Simulation summary

When the S_{Se}^× defect in Pb2SSe in Pmm2, no. 25 (calculated in a cell of 32 atoms) is calculated with HSE06@PBE, the theoretical widest band gap in the vicinity of the Fermi level is 0.597 eV and the theoretical energy of the lowest unoccupied state relative to the highest occupied state is 0.597 eV. Measurements on undoped PbS0.5Se0.5 (alloy, Fm-3m) find a band gap of 0.33 eV (300 K).

We ran PBE0 on a neutral Se vacancy in WSSe in P-6m2 (24-atom cell) and found that its theoretical widest band gap in the vicinity of the Fermi level is 1.967 eV and its theoretical energy of the lowest unoccupied state relative to the highest occupied state is 1.967 eV. Measurements on WSSe (P3m1) find an optical gap of 1.84 eV (film, 1 layer, photoluminescence band centre).

When Cl2INa3 in P-3m1, no. 164 (with +2.4% equibiaxial strain parallel to (0001) in the ordered crystal's frame) is calculated with PBE0@PBE, the theoretical widest band gap in the vicinity of the Fermi level is 4.750 eV and the theoretical energy of the lowest unoccupied state relative to the highest occupied state is 4.750 eV.

When the N_{i}^× defect in LiNZn in F-43m, no. 216 (calculated in a cell of 48 atoms) is calculated with PBE+D3, the theoretical widest band gap in the vicinity of the Fermi level is 0.422 eV and the theoretical energy of the lowest unoccupied state relative to the highest occupied state is 0.000 eV. Experiment gives undoped LiNZn (F-43m) a band gap of 1.98 eV (photoacoustic spectroscopy).

We ran PBEsol on the V_{Si}^× defect in stishovite (O2Si) in P4_2/mnm, no. 136 (calculated in a cell of 24 atoms) (remark: doubtful: the moment doesn't fit the electron count, so bands are partly filled on this k-mesh) and found that its theoretical widest band gap in the vicinity of the Fermi level is 5.158 eV and its theoretical energy of the lowest unoccupied state relative to the highest occupied state is 0.000 eV. When undoped O2Si (P42/mnm) is measured, the optical gap is 8.75 eV (single crystal, 290 K, optical absorption threshold).

When the Au_{Cd} defect in defect chalcopyrite Al2CdTe4 (substitution level 1/5) is calculated with HSE06, the theoretical widest band gap in the vicinity of the Fermi level is 1.603 eV, the theoretical energy of the lowest unoccupied state relative to the highest occupied state is 0.255 eV, the total spin magnetic moment of the cell is 1 Bohr magnetons and the maximum site-projected spin moment is 0.145 Bohr magnetons.

When Cd8S5Se3 in P3m1, no. 156 is calculated with BLYP, the theoretical widest band gap in the vicinity of the Fermi level is 0.625 eV and the theoretical energy of the lowest unoccupied state relative to the highest occupied state is 0.625 eV.

When the Ga_{Sc} defect (site 1 of 2) in AlInN4Sc2 in I-4m2, no. 119 (substitution level 1/8) is calculated with PBEsol, the theoretical widest band gap in the vicinity of the Fermi level is 1.440 eV and the theoretical energy of the lowest unoccupied state relative to the highest occupied state is 1.440 eV.

We ran PBEsol+D3 on Ge3Si3N8 in Pm and found that its theoretical widest band gap in the vicinity of the Fermi level is 3.039 eV and its theoretical energy of the lowest unoccupied state relative to the highest occupied state is 3.039 eV.

When Cd2SeS in P-4m2 is calculated with MS2, the theoretical widest band gap in the vicinity of the Fermi level is 1.116 eV and the theoretical energy of the lowest unoccupied state relative to the highest occupied state is 1.116 eV.

We ran HSE06@PBE on GeN4Si2 in Pm, no. 6 and found that its theoretical widest band gap in the vicinity of the Fermi level is 5.011 eV and its theoretical energy of the lowest unoccupied state relative to the highest occupied state is 5.011 eV.

When the V_{O}^× defect (site 5 of 6) in MgO2Zn in P3m1, no. 156 (calculated in a cell of 36 atoms) is calculated with PW91, the theoretical widest band gap in the vicinity of the Fermi level is 1.219 eV and the theoretical energy of the lowest unoccupied state relative to the highest occupied state is 1.219 eV. Experimentally, Mg0.5Zn0.5O (alloy) has a band gap of 4.5 eV (film).

We ran HSE06@PBE on Al2AsIn2Sb3 in Pmm2, no. 25 and found that its theoretical widest band gap in the vicinity of the Fermi level is 0.622 eV and its theoretical energy of the lowest unoccupied state relative to the highest occupied state is 0.622 eV.

When the Al_{Zn} defect (site 3 of 3) in In2S6Zn3 in P3m1, no. 156 (substitution level 1/9) is calculated with HSE06 (remark: doubtful), the theoretical widest band gap in the vicinity of the Fermi level is 0.405 eV, the total spin magnetic moment of the cell is 0.500 Bohr magnetons and the maximum site-projected spin moment is 0.038 Bohr magnetons. Experiment gives undoped In2S6Zn3 (P3m1) a band gap of 2.74 eV (powder, diffuse reflectance).

When the Sn_{Sc} defect in Ge2Sc2Te5 in P-3m1, no. 164 (substitution level 1/8) is calculated with optB88-vdW, the theoretical widest band gap in the vicinity of the Fermi level is 0.777 eV and the theoretical energy of the lowest unoccupied state relative to the highest occupied state is 0.000 eV.

We ran LDA on the V_{S}^× defect in a sheet of S2W (+1.2% in-plane biaxial strain, 36-atom supercell) and found that its theoretical widest band gap in the vicinity of the Fermi level is 1.245 eV and its theoretical energy of the lowest unoccupied state relative to the highest occupied state is 1.245 eV.

When the V_{B}^× defect (site 3 of 7) in AlB7N8 in Cm, no. 8 (calculated in a cell of 48 atoms) is calculated with PBE0 (remark: doubtful: the moment doesn't fit the electron count, so bands are partly filled on this k-mesh), the theoretical widest band gap in the vicinity of the Fermi level is 2.941 eV, the theoretical energy of the lowest unoccupied state relative to the highest occupied state is 0.000 eV, the total spin magnetic moment of the cell is 2 Bohr magnetons and the maximum site-projected spin moment is 0.544 Bohr magnetons.

When Ge substituting for Sb (next to 2 S, 2 Se and 1 Te) in AsSb3STe2Se3 in Cm (1 in 9) is calculated with PBE, the theoretical widest band gap in the vicinity of the Fermi level is 0.397 eV and the theoretical energy of the lowest unoccupied state relative to the highest occupied state is 0.000 eV.

When C2HfSi in R3m, no. 160 is calculated with HSE06@PBE, the theoretical widest band gap in the vicinity of the Fermi level is 2.064 eV and the theoretical energy of the lowest unoccupied state relative to the highest occupied state is 2.064 eV.

We ran HSE06 on the V_{Ge}^× defect in rutile GeO2 in P4_2/mnm, no. 136 ((001)-oriented, in-plane biaxial strain of -2%, supercell size 24 atoms) and found that its theoretical widest band gap in the vicinity of the Fermi level is 0.958 eV, its theoretical energy of the lowest unoccupied state relative to the highest occupied state is 0.000 eV, its total spin magnetic moment of the cell is 4 Bohr magnetons and its maximum site-projected spin moment is 0.544 Bohr magnetons. In the lab, undoped GeO2 (rutile, P42/mnm) shows a band gap of 4.6 eV (single crystal, spectroscopic ellipsometry).

We ran PBEsol0 on a two-dimensional structure of Bi2InS2SbTe4 and found that its theoretical widest band gap in the vicinity of the Fermi level is 1.905 eV and its theoretical energy of the lowest unoccupied state relative to the highest occupied state is 1.905 eV.

When the Cl_{S} defect (site 4 of 4) in Ge2Hg3K2S8 in C2, no. 5 (12.5% Cl doping) is calculated with PBEsol, the theoretical widest band gap in the vicinity of the Fermi level is 0.863 eV and the theoretical energy of the lowest unoccupied state relative to the highest occupied state is 0.000 eV. Measurements on undoped Ge2Hg3K2S8 (C2) find a band gap of 2.7 eV.

We ran HSE03 on the V_{Se}^× defect (site 1 of 3) in Mo2SSe3 in P3m1, no. 156 (calculated in a cell of 24 atoms) and found that its theoretical widest band gap in the vicinity of the Fermi level is 0.328 eV and its theoretical energy of the lowest unoccupied state relative to the highest occupied state is 0.328 eV.

We ran LDA on the Ge_{N} defect in cubic Hf3N4 (substitution level 1/16) and found that its theoretical widest band gap in the vicinity of the Fermi level is 0.437 eV and its theoretical energy of the lowest unoccupied state relative to the highest occupied state is 0.000 eV. When undoped Hf3N4 (cubic Th3P4 type, I-43d) is measured, the band gap is 1.8 eV (nearly direct; spectroscopy combined with theory, soft X-ray spectroscopy).